r²SCAN run on W2S2SeTe (Cm), 2D sheet, 1-layer (remark: doubtful: it includes the strain energy of another functional's geometry) finished: enthalpy of formation = -0.6 eV/atom
r²SCAN run on SrZn2GeSi (100) surface (I4mm), thickness t = 8.7 Å (remark: doubtful) finished: density of states N(E) averaged over approximately EF ± 0.2 eV = 0.304 states/eV per atom
r2SCAN+SOC run on Zr2NiZn3 (P63/mmc), W substituting for Zr, 1 in 12 finished: substitution energy = 1.6 eV
PET-OMat-S+D3(BJ) (machine-learned potential) run on cubic double perovskite strontium aluminum niobate, Hf on the Nb site, 1 in every 4 substituted finished: substitution energy = -1.2 eV
GGA-PBEsol run on ordered CaS0.8Se0.2 (010) surface (C2/m), thickness t = 6.0 Å finished: E_vac − E_VBM = 4.0 eV
HSE06@PBE run on Al6PAs5 (Cm) finished: calculated widest band gap in the vicinity of the Fermi level = 2.169 eV, calculated energy of the lowest unoccupied state relative to the highest occupied state = 2.169 eV
HSE12 run on Mg5Rh6Cu (001) surface (Immm), thickness t = 6.5 Å finished: calculated bandgap energy = 0.0 eV
HSE run on β-lithium iron(II) phosphate finished: calculated energy of the lowest unoccupied state relative to the highest occupied state = 3.279 eV, highest spin magnetic moment among all atomic sites = 3.576 μB; vs expt.: LiFePO4 (olivine, Pnma): ordered moment 3.93 μB (single crystal, for Fe, 10 K, single-crystal neutron diffraction)
MACE-MPA-0 (machine-learned potential) run on fcc plutonium(II) hydride, neutral C at an interstitial site, 24-atom supercell, H-rich conditions (remark: not the ground state) finished: ΔEf = 0.7 eV
r²SCAN run on TaW4Si10 (I4/mmm) finished: density of states N(E) averaged over approximately EF ± 0.4 eV = 0.160 states/eV per atom
HISS run on LiBaInCl6 (11-20) surface (P312), thickness t = 9.9 Å (remark: doubtful: it includes the strain energy of another functional's geometry) finished: E_surf = 0.2 J/m2
r²SCAN run on MoW2O8 (Amm2), N on the O site (site 2 of 6), x_N = 12.5% finished: length of lattice vector a = 3.761 Å, lattice parameter b = 6.460 Å, lattice constant c = 10.39 Å, relative variation of the volume per atom = 0.676 %
MACE-MPA-0 (machine-learned potential) run on Hf3TiIn (Cmcm) finished: Hill shear modulus = 42.45 GPa, VRH-averaged elastic modulus E = 113.1 GPa, Poisson's ratio (Hill) = 0.332
HSE run on Ir13AuRh2 (C2), far pair finished: density of states N(E) averaged over approximately EF ± 0.4 eV = 0.686 states/eV per atom
SCAN+rVV10 run on Mg5RhIn2 (Amm2) finished: calculated bandgap energy = 0.0 eV
PET-OMat-S (machine-learned potential) run on Y3Co2Zn (P4/mmm) finished: frequency of the lowest Γ-point optical mode (negative values denote imaginary frequencies) = 57.91 cm^-1
HISS run on BeAg2SnS4 (I-4), (100) surface, 14.1 Å film finished: calculated bandgap energy = 2.9 eV
HSE run on Pd6HfGe4 (P-6m2) finished: enthalpy of formation = -0.7 eV/atom
r²SCAN run on MgRh3In2 (110) surface (P4/mmm), thickness t = 4.5 Å finished: average distance from each atom to its closest neighbor = 2.695 Å, film thickness measured between the outermost atomic centers = 2.680 Å, shortest interatomic contact = 2.657 Å
HSE run on InGa3Al3Sb7 (Imm2), neutral Al-on-Ga antisite (site 2 of 3), 28-atom supercell, referenced to the pure elements (remark: doubtful: it includes the strain energy of another functional's geometry) finished: ΔEf = -0.1 eV
GGA-PBEsol run on HgTe (P3221), As substituting for Hg, 1 in 12 finished: substitution energy = 0.9 eV
AM05 run on LaIn, film, in (110) orientation,, ca. 14 Å thick finished: calculated bandgap energy = 0.0 eV
PBEsol+SOC run on distrontium stannate (Sr2SnO4) (P42/ncm), Rh on the Sr site, 1 in every 8 substituted finished: cell spin magnetic moment = 1.007 μB, highest spin magnetic moment among all atomic sites = 0.695 μB, magnitude of the largest atomic orbital magnetic moment = 0.117 μB
r²SCAN run on lutetium vanadate (LuVO4) (C2/c) finished: length of lattice vector a = 7.044 Å, lattice parameter b = 11.01 Å, lattice constant c = 4.982 Å